Simulation summary

crystal & symmetry & case & method & remark & result & experiment \\
\hline
ZrTiSnS$_{6}$ & R3 & - & r2SCAN+D3(BJ) & - & energy of formation -1.3 eV per atom & - \\
PbRu$_{2}$O$_{6}$ & P$\bar{3}$1m & - & r2SCAN+rVV10 & - & volume 13 Å³ per atom & - \\
Na2AgSbBr6 & R3 & neutral Br vacancy (site 2 of 2), 30-atom cell & r²SCAN & - & net spin moment of the cell 1 μB; largest spin moment on one atom 0.413 μB & - \\
Ru$_{2}$IrCuAl$_{2}$ & P4/mmm & - & PET-MAD-S 1.6 (machine-learned potential) & - & shear modulus (Hill average) 99.81 GPa; Young's modulus (Hill average) 258.8 GPa; elastic constant C11 310.0 GPa; elastic constant C12 165.5 GPa; elastic constant C13 170.4 GPa; elastic constant C33 277.3 GPa & - \\
ordered Hf$_{0.75}$Zr$_{0.25}$S$_{1.25}$Te$_{0.75}$ & P3m1 & $\mathrm{Bi_{Te}}$ defect (site 3 of 3), substituted fraction x = 1/12 & OFR2 & - & density of states within about 0.4 eV of the Fermi level 0.236 states/eV per atom & - \\
K$_{2}$LiGaAs$_{2}$ & Cmce & (110) slab, 9.6 Å slab & HISS & - & calculated band gap 1.8 eV & - \\
Nb$_{2}$VWC$_{3}$ & R3m & (11$\bar{2}$0) slab, 4.6 Å slab & optB88-vdW & - & work function 4.1 eV & - \\
ordered Sr$_{1.5}$Ca$_{2.5}$NiS$_{6}$ & R32 & - & PET-OMat-S (machine-learned potential) & - & volume 22 Å³ per atom & - \\
Ti$_{4}$NbC$_{3}$N$_{2}$ & R$\bar{3}$m & $\mathrm{C_{N}}$[0] defect, vs. pure elements, 40 atoms/cell & PET-OMat-S (machine-learned potential) & - & defect formation energy 1.8 eV & - \\
Sc$_{2}$PBi & R3m & $\mathrm{V_{Sc}}$[0] defect (site 1 of 2), simulation box of 28 atoms & r²SCAN & - & mean outward shift of the defect site's first shell of neighbours 0.044 Å; largest shift of a host atom 0.150 Å & - \\
CaPb$_{2}$SnTe$_{4}$ & P2/m & $\mathrm{In_{Sn}}$ defect, substituted fraction x = 1/4 & r²SCAN & - & lattice constant a 7.920 Å; lattice constant b 4.554 Å; lattice constant c 7.920 Å; mean distance from the doped site to its 6 nearest neighbours 3.175 Å; change in volume per atom -0.374 % & - \\
Rh$_{5}$Zn & P4/mmm & - & GGA-PBEsol & - & elastic constant C33 343.1 GPa; elastic constant C44 158.0 GPa; Poisson's ratio (Hill average) 0.280; longitudinal speed of sound in a polycrystal 5.998 km/s; transverse speed of sound in a polycrystal 3.318 km/s; elastic Debye temperature 462.9 K & - \\
silver aluminum disulfide & P3m1 & - & AM05 & - & calculated widest gap near the Fermi level 1.720 eV; calculated gap between filled and empty levels 1.720 eV & AgAlS2 (I-42d): band gap = 3.13 eV (single crystal, room-temperature gap) \\
YPt2Ni3 & P6/mmm & Lu substituting for Y, 1 in 6 & GGA-PBEsol & - & density of states within about 0.4 eV of the Fermi level 1.059 states/eV per atom & - \\
Cs$_{2}$MnF$_{5}$ & P4/mmm & - & r²SCAN & not the ground state & calculated gap between filled and empty levels 0.916 eV & - \\
YNi$_{3}$Zn$_{2}$ & Cmmm & $\mathrm{Hf_{Y}}$ defect, substituted fraction x = 1/6 & r²SCAN & - & substitution energy 0.5 eV & - \\